DFT results

r2SCAN+rVV10 run on BaGaAsO (Cmcm) finished: bulk elastic modulus = 62 GPa
r2SCAN+rVV10 run on K₂MgNb₂O₄F₆ (#42) finished: total magnetic moment per atom = 0.00 μB per atom
DFT-r2SCAN run on NH₄CuAl₂(NH₃)F₈ (#1) finished: ρ_calc = 2.77 g/cc, signed distance to the hull of all other phases (positive above) = 65 meV atom⁻¹, cohesive energy per atom = 4.24 eV atom⁻¹
DFT-r2SCAN run on ZnIr₂S₄ (#62), (201)-oriented surface (remark: may be polar) finished: specific surface energy = 0.94 J m⁻²
r2SCAN+rVV10 run on In₂Mo₂N₃ (#187) finished: enthalpy of formation = -0.45 eV atom⁻¹
DFT-r2SCAN run on CaGaAlO₄ (#74), (211)-oriented surface finished: specific surface energy = 0.96 J m⁻²
RPBE run on Heusler Pd₂MnSn, (110)-oriented surface finished: E_ads(H) from RPBE = -0.18 eV
PET-MAD, on structures that it relaxed and DFT didn't run on KBa₃Cu₈S₈ (#12), (221)-oriented surface (remark: on (221), next to Cu and S) finished: MLIP activation barrier Ea for H₂ dissociation from the gas phase at MLIP-optimized geometries = 1.29 eV, transition-state energy ETS for dissociative adsorption of H₂ (ML force field for both relaxation and energies) = 1.29 eV, E_ads(dissociated H₂, adjacent fragments, MLIP//MLIP) = 1.17 eV
DFT-PBEsol run on PtReN₂ (#194), (101̄1)-oriented surface finished: specific surface energy = 2.70 J m⁻²
DFT-r2SCAN run on Zr₂Cu₃ (#139) finished: modulus of rigidity = 46 GPa, Young's modulus of elasticity = 124 GPa [lab value: Zr2Cu3 (amorphous): Young's modulus = 74.5 GPa (293 K)]
r2SCAN+rVV10 run on CaCuSb (P4/nmm) finished: volume per atom = 22.6 A^3/atom [lab value: CaCuSb (P63/mmc): volume = 23.29 Å³/atom (diffraction)]
DFT-r2SCAN run on RhIrP (#216), slab: large (remark: −0.61 eV and −0.26 eV on other faces) finished: E_ads(H) from r2SCAN = -0.65 eV
DFT-r2SCAN run on SrLaMgSbO6 (P21), (010) surface finished: specific surface energy = 1.50 J m⁻²
r2SCAN+rVV10 run on LiScTe₂ (#166) finished: total magnetic moment per atom = 0.00 μB per atom
DFT-r2SCAN run on CaAlB3O7 (Cmme), (041) surface finished: specific surface energy = 1.30 J m⁻²
a learned potential, on slabs that it relaxed and DFT didn't run on MoZn (Amm2) finished: ⟨γ⟩_Wulff (MLIP-relaxed slabs, not DFT-relaxed) = 1.77 J m⁻², fractional contribution of the dominant facet family to the Wulff surface area, using MLFF-relaxed rather than DFT-relaxed slabs = 41 %, Wulff shape flatness (MLIP-relaxed slabs, no DFT relaxation) = 1.8, elongation of the Wulff polyhedron based on surface slabs relaxed by a machine-learned force field instead of DFT = 1.02, sphericity Ψ of the Wulff construction from slabs optimized with a machine-learned interatomic potential and not with DFT = 0.88
DFT-r2SCAN run on RbLaIr₄Si₄ (#123) finished: volume per atom = 20.1 A^3/atom
r2SCAN+U run on CuTi₁₁O₂₄ (#71) finished: total magnetic moment per atom = 0.00 μB per atom
DFT-HSE06 run on CsScTe₂ (#166) finished: calculated energy band gap = 1.61 eV
DFT-HSE06 run on Y₂Ge₃Te₆ (#12) finished: calculated direct gap Eg^dir = 1.60 eV, calculated band gap including spin-orbit coupling = 1.46 eV
DFT-r2SCAN run on CaGe₂O₅ (#64) finished: enthalpy of formation = -2.19 eV atom⁻¹
r2SCAN+rVV10 run on PbF3 (P2/c), (11-2) surface finished: ionisation potential from a semi-local functional = 8.63 eV, electron affinity (semilocal DFT) = 6.11 eV
DFT-r2SCAN run on CuZn₄S₄F (#198) finished: enthalpy of formation = -1.01 eV atom⁻¹
DFT-r2SCAN run on Sc₄HfSiO₄(AsO₄)₄ (#88) finished: ρ_calc = 4.89 g/cc, signed distance to the hull of all other phases (positive above) = 13 meV atom⁻¹, cohesive energy per atom = 5.84 eV atom⁻¹
DFT-r2SCAN run on B3AsO6 (Pa-3) finished: calculated direct gap Eg^dir = 5.85 eV
DFT-HSE06 run on Cu2BeSiTe4 (Pc) finished: enthalpy of formation = -0.28 eV atom⁻¹
DFT-r2SCAN run on GaPaSe₄ (#125) finished: r2SCAN electronic dielectric constant = 10.37
DFT-r2SCAN run on NaLi₂Sb (#225) finished: modulus of rigidity = 25 GPa, Young's modulus of elasticity = 60 GPa
DFT-r2SCAN run on CaYO₂ (#129) finished: enthalpy of formation = -3.12 eV atom⁻¹
DFT-r2SCAN run on YMn₄Al₈ (#139) finished: bulk elastic modulus = 96 GPa
DFT-HSE06 run on Ba₂FeTiO₆ (#139) finished: calculated energy band gap = 1.82 eV
r2SCAN+U run on Ba₇CoV₆O₂₁Cl₄ (#63) (remark: the magnetic order is undecided) finished: total magnetic moment per atom = 0.08 μB per atom